When InVO4-I is calculated with DFT (r2SCAN), the bulk modulus B is 131 GPa. Experiment gives InVO4 (Cmcm) a bulk modulus of 69 GPa (powder, synchrotron X-ray diffraction in a diamond-anvil cell).
When tetragonal ZrGa3 [I4/mmm, tetragonal] is calculated with DFT (r2SCAN), the volumetric mass density is 7.25 g cm⁻³, the energy above the convex hull of competing phases is 12 meV/atom, the energy of cohesion is 4.06 eV per atom and the Fermi-level density of states is 0.26 per eV per atom.
We ran r2SCAN+rVV10 with HSE06 band edges on GaP (110) [F-43m]/NdGaO3 (001) [Pnma], lattice match 2 (remark: 4f levels left out) and found that its hole barrier from GaP into NdGaO3 is 3.14 eV and its electron barrier from NdGaO3 into GaP is -0.327 eV.
When RuAl (110) [Pm-3m] deposited on SrTiO3 (100) [Pm-3m] is calculated with r2SCAN+rVV10 (remark: this method failed a lab check: work of separation), the work of separation W_sep is 1.63 J/m^2.
We ran r2SCAN+rVV10 on Ag (110) [Fm-3m] deposited on ZnSe (110) [F-43m] (remark: this method failed a lab check: work of separation) and found that its work of separation W_sep is 0.826 J/m^2.
When AlAs0.25Sb0.75/Hg0.375Zn0.625Te on GaSb(110) is calculated with HSE06 + SOC (remark: this method failed a lab check: barrier for electrons), the electron barrier from AlAs0.25Sb0.75 into Hg0.375Zn0.625Te is -0.373 eV.
We ran r2SCAN+rVV10 with HSE06 band edges on TaB2 (10-11) [P6/mmm] deposited on CuAlTe2 (110) [I-42d] (remark: this method failed a lab check: a barrier's change between two metals on one substrate) and found that its barrier height ΦBn is 1.37 eV and its barrier height ΦBp is 0.742 eV.
When ErSi on top of BP (001) is calculated with DFT (r2SCAN), the energy per unit interface area is 0.712 J/m^2.
We ran DD-r2SCANH on cubic MgS2 [Pa-3, cubic] and found that its computed Eg is 4.1 eV.
When Y5Si3 (10-10) [P63/mcm] deposited on Tm (10-11) [P63/mmc] is calculated with r2SCAN+rVV10, the work of separation W_sep is 2.35 J/m^2, the minimum distance across the interface d_min is 2.82 Å and the ΔΦ (Y5Si3 relative to Tm) is 1.03 eV.
We ran r2SCAN+rVV10 on MgCl2 (0001) [P-3m1] deposited on WSe2 (0001) [P63/mmc] and found that its work of separation W_sep is 0.213 J/m^2, its minimum distance across the interface d_min is 3.52 Å and its dipole-induced potential shift at the interface is -0.0379 eV.
When Co (10-10) [P63/mmc] deposited on FeCo (110) [Pm-3m] is calculated with r2SCAN+rVV10, the work of separation W_sep is 4.66 J/m^2, the minimum distance across the interface d_min is 2.26 Å and the ΔΦ (Co relative to FeCo) is -0.157 eV.